First-principles data

GaPb2BiO6 (Fm-3m), on the lattice of ScPb2BiO6; GGA-PBE (remark: doubtful); density of states within about 0.2 eV of the Fermi level 0.140 states/eV per atom
tetragonal AlGa2Sb3 (I-4m2), -1% isotropic strain within the (001) plane; HSE06@PBE; calculated smallest direct gap 1.162 eV
trigonal ordered Cd0.5Zn0.5S0.75Se0.25 (P3m1), fixed Mg2Zn2S3Se cell; GGA-PBE; lowest optical phonon at the zone centre (negative if imaginary) 27.23 cm⁻¹
hexagonal ordered W0.5Mo0.5S2 (P-6m2), sheared by +3.6% between the [1-100] and [0001] axes; B3LYP; calculated smallest direct gap 2.553 eV; vs observed: unstrained W0.5Mo0.5S2 (alloy, 2H, P63/mmc): smallest direct gap 1.94 eV (80 K, reflectance spectroscopy)
tetragonal Hf2PbBaO6 (P4/mmm), -2% isotropic strain within the (001) plane; SevenNet-l3i5 (machine-learned potential); volume 14.2 Å³/atom
tetragonal Al5AuW2 (P4/mmm); GGA-PBEsol (remark: doubtful); density of states within about 0.2 eV of the Fermi level 0.212 states/eV per atom
SnPbBr4, two-dimensional structure; GGA-PBEsol; ionization energy 6.57 eV
gamma-silicon nitride (Fd-3m); HSE06@PBE; calculated smallest direct gap 4.689 eV; vs observed: band gap 4.8 eV (c (cubic))
orthorhombic NiFeSi2 (Pmn21), -4.5% isotropic strain within the (001) plane; PET-OMat-S (machine-learned potential); volume 11.3 Å³/atom
cubic TiN (titanium mononitride) (F-43m); SevenNet-0 (machine-learned potential); volume 12.2 Å³/atom; vs observed: TiN (Fm-3m): volume 9.51 Å³/atom (diffraction)
rutile titania (P42/mnm), ε_[001] = +1%, uniaxial; GGA-PBE; lattice constant a 4.631 Å; lattice constant c 2.997 Å; density 4.127 g/cm³; mean distance to the nearest neighbour 1.968 Å; shortest distance from Ti to its first shell of neighbours 1.968 Å; longest distance from Ti to its first shell of neighbours 1.998 Å; vs observed: unstrained TiO2 (P42/mnm): a = 4.59, c = 2.96 Å (powder, X-ray diffraction); unstrained TiO2 (rutile, P42/mnm): density 4.24 g/cm³ (specific gravity)
TbCoAgB2 (I-4m2); PET-OMat-S (machine-learned potential); shear modulus (Hill average) 74.57 GPa; Young's modulus (Hill average) 191.8 GPa; elastic constant C11 205.1 GPa; elastic constant C12 129.7 GPa; elastic constant C13 103.6 GPa; elastic constant C33 265.2 GPa
monoclinic AgMo5 (P2/m), ε_[001] = +1%, uniaxial; GGA-PBE; density of states within about 0.2 eV of the Fermi level 0.663 states/eV per atom; energy relative to the unstrained cell 0.754 meV/atom; uniaxial stress, positive in tension 1.454 GPa
orthorhombic V6SrBa2O18 (C222); r²SCAN; largest spin moment on one atom 0.000 μB
CoNiGeSi (Pmn21); SevenNet-0 (machine-learned potential); lowest optical phonon at the zone centre (negative if imaginary) 99.87 cm⁻¹
rhombohedral CrCuNI (R3m), external pressure of 2 GPa; rev-vdW-DF2 (remark: not the ground state); net moment 0.79 μB/atom
tetragonal WTiHf4Si2O16 (P-4m2); PET-OMat-S (machine-learned potential); lowest optical phonon at the zone centre (negative if imaginary) 30.38 cm⁻¹
tetragonal PbCa2BaO (P4/mmm); GGA-PBE; lattice constant a 5.035 Å; lattice constant c 5.356 Å; density 5.390 g/cm³; mean distance to the nearest neighbour 2.758 Å
vanadium dioxide(R); GGA-PBE; density of states within about 0.2 eV of the Fermi level 0.490 states/eV per atom; spin polarisation near the Fermi level 93.15 %; largest spin moment on one atom 0.923 μB
orthorhombic Al4CuRh (Cmmm); r²SCAN; longest distance from Al to its first shell of neighbours 3.002 Å
trigonal NiCo2Si6 (P-3m1); SevenNet-0 (machine-learned potential); volume 13.0 Å³/atom
monoclinic ordered PtGe0.25Si0.75 (Cm); GGA-PBEsol; lattice constant a 11.26 Å; lattice constant b 7.254 Å; lattice constant c 5.983 Å; density 12.74 g/cm³; mean distance to the nearest neighbour 2.433 Å; β of the conventional cell 90.05 °
monoclinic TaMoAs3 (C2/m), ε_[100] = -1%, uniaxial; GGA-PBE; density of states within about 0.2 eV of the Fermi level 0.414 states/eV per atom; energy relative to the unstrained cell 0.773 meV/atom; uniaxial stress, positive in tension -1.445 GPa
TaSi7C8 (P3m1); PET-OMAD-S (machine-learned potential); energy of formation -0.17 eV/atom